First-principles data

Task: estimate the LDA (VWN) result for cubic BAs (ε$_{biax}$ = +3% in the (001) plane).
Answer: harmonic mean of the directional hole effective masses 0.213 mₑ

Q: What does SevenNet-0 (machine-learned potential) give for cubic LiI?
A: The average volume per atom is 27.3 Å³ per atom.
In experiments on it, the volume is 27.00 Å³/atom (diffraction).

Task: estimate the PBEsol result for B2 YZn [Pm$\bar{3}$m] (+3% axial strain along [001] at fixed cross-section).
Answer: average nearest-neighbor distance 3.080 Å, shortest Y–neighbor distance in the first coordination shell 3.080 Å and longest Y bond length in the first coordination shell 3.080 Å

Q: What does PBEsol give for CaAg$_{3}$ [Pm$\bar{3}$m]?
A: The crystallographic density D$_{x}$ is 7.654 g/cc, the average nearest-neighbor distance is 3.033 Å, the lattice parameter a is 4.289 Å, the average bond length from Ca to its 12 closest atoms is 3.033 Å and the average bond length from Ag to its 12 closest atoms is 3.033 Å.

Q: What does PET-OMAD-S (machine-learned potential) give for AlB2-type HfB2 [P6/mmm] (-0.8% uniaxial strain along [0001])?
A: The average volume per atom is 9.7 Å³ per atom.
Experiment gives unstrained HfB2 (P6/mmm) a volume of 9.90 Å³/atom (diffraction).

Task: estimate the PBEsol result for Mg6BiSb3 [Cm].
Answer: crystallographic density D$_{x}$ 4.558 g/cc, average nearest-neighbor distance 2.881 Å, lattice parameter a 16.47 Å, lattice parameter b 4.583 Å, unit-cell parameter c 7.923 Å and β (conventional cell) 118.7 deg

Task: estimate the PBEsol result for BaCl$_{2}$ [Fm$\bar{3}$m] (cell parameters taken from SrCl$_{2}$).
Answer: average nearest-neighbor distance 2.990 Å and mean bond length between the Ba site and its 8 nearest neighbours 2.990 Å

Task: estimate the PBEsol result for B2 RuTi [Pm-3m].
Answer: mean density of states in a window of roughly ±0.2 eV centred on E$_{F}$ 0.253 states/eV per atom, mean magnitude of the group velocity on the Fermi surface 7.357 10⁵ m/s, Drude plasma energy ħω_p averaged over directions 4.966 eV and orientationally averaged ρλ figure of merit 14.53 10⁻¹⁶ Ω m²